When AlNb2Mo3Co7 intermetallic [R3m, No. 160] is calculated with SevenNet-l3i5 (machine-learned potential), the bulk modulus B0 is 248 GPa. We ran MACE-MPA-0 (machine-learned potential) on PbSiGe2 [Pmm2] and found that its bulk modulus B0 is 49 GPa. We ran PBE+D3 on LiSbTe2 [R-3m, No. 166] and found that its bulk modulus B0 is 37 GPa. We ran DFT (LDA) on ordered GaTe0.25Se0.25S0.5 [P3m1, No. 156] and found that its bulk modulus B0 is 33 GPa. We ran PBE+D3 on ordered AlSe0.5S0.5 [R3m, No. 160] and found that its bulk modulus B0 is 34 GPa. When the gold beryllium antimonide AuBeSb [P63mc, No. 186] is calculated with DFT-PBEsol, the bulk modulus B0 is 72 GPa. When the vanadium niobium oxide VNbO4 [Pmma, No. 51] is calculated with MACE-MPA-0 (machine-learned potential), the bulk modulus B0 is 94 GPa. We ran DFT-PBEsol on ordered Hg0.5Zn0.5S0.75Se0.25 [P3m1, No. 156] and found that its bulk modulus B0 is 64 GPa. When half-Heusler ScPtSb is calculated with DFT-r2SCAN, the bulk modulus B0 is 122 GPa. When the calcium magnesium germanide CaMgGe [F-43m, No. 216] is calculated with SevenNet-l3i5 (machine-learned potential), the bulk modulus B0 is 48 GPa. We ran SevenNet-l3i5 (machine-learned potential) on the cobalt nickel tungsten oxide CoNi2WO6 [R3, No. 146] and found that its bulk modulus B0 is 137 GPa. We ran MACE-MPA-0 (machine-learned potential) on Mn2CoNi2 intermetallic [I4mm, No. 107] and found that its bulk modulus B0 is 187 GPa. When Sc2Se2Te [R3m] is calculated with PBE+D3(BJ), the bulk modulus B0 is 38 GPa. When CoCu intermetallic [P4/nmm, No. 129] is calculated with PET-OMat-S (machine-learned potential), the bulk modulus B0 is 162 GPa. We ran MACE-MPA-0 (machine-learned potential) on ordered InTe0.5S0.5 [R-3m, No. 166] and found that its bulk modulus B0 is 33 GPa. Experiment gives Fe (Im-3m) a bulk modulus of 168.3 GPa (300 K). We ran MACE-MPA-0 (machine-learned potential) on Fe [Fm-3m] and found that its bulk modulus B0 is 64 GPa. We ran WC on NbW intermetallic [Pm-3m, No. 221] and found that its bulk modulus B0 is 253 GPa. We ran PET-OMAD-S (machine-learned potential) on ordered HgS0.8Se0.2 [I-4m2, No. 119] and found that its bulk modulus B0 is 56 GPa. We ran PET-OMAD-S (machine-learned potential) on Ti5V2C2N5 [R3m, No. 160] and found that its bulk modulus B0 is 275 GPa. We ran DFT-PBEsol on the yttrium scandium aluminum nitride YScAlN3 [P3m1, No. 156] and found that its bulk modulus B0 is 203 GPa. When NaCuS [P4/nmm] (on the lattice of NaCuSe) is calculated with DFT-PBEsol, the bulk modulus B0 is 20 GPa. As measured, HgSe (zinc blende, F-43m) has a bulk modulus of 51.6 GPa (high-pressure elastic constant measurement). When wurtzite mercuric selenide [P63mc, No. 186] (same cell size and shape as CdSe) is calculated with DFT-PBE, the bulk modulus B0 is 50 GPa. We ran DFT-PBEsol on Pt2CuIn intermetallic [P4/mmm, No. 123] and found that its bulk modulus B0 is 198 GPa. Experimentally, NaMgF3 (Pnma) has a bulk modulus of 81 GPa (orthorhombic perovskite, powder, XRD equation of state). We ran DFT-PBEsol on sodium magnesium fluoride [Pnma, No. 62] and found that its bulk modulus B0 is 72 GPa. We ran MACE-MPA-0 (machine-learned potential) on CaMgZr2P4 [P4/mmm] and found that its bulk modulus B0 is 91 GPa. We ran PET-OMAD-S (machine-learned potential) on TaW2N3 [P-6m2] and found that its bulk modulus B0 is 347 GPa. When the tantalum niobium tungsten sulfide Ta2NbWS8 [P-1, No. 2] is calculated with PET-MAD-S 1.6 (machine-learned potential), the bulk modulus B0 is 79 GPa. We ran MACE-MPA-0 (machine-learned potential) on Cu2InScO4 [P-3m1] and found that its bulk modulus B0 is 123 GPa. When TiRuIrAl [P4mm] is calculated with PET-MAD-S 1.6 (machine-learned potential), the bulk modulus B0 is 199 GPa. When B2 HfRu [Pm-3m, No. 221] is calculated with MACE-MPA-0 (machine-learned potential), the bulk modulus B0 is 196 GPa. When Au (Fm-3m) is measured, the bulk modulus is 169 GPa (polycrystal, hard-drawn). When fcc gold is calculated with DFT-PBEsol (remark: doubtful), the bulk modulus B0 is 176 GPa. As measured, Pd (Fm-3m) has a bulk modulus of 189 GPa (isothermal). We ran DFT-PBE on fcc palladium and found that its bulk modulus B0 is 168 GPa.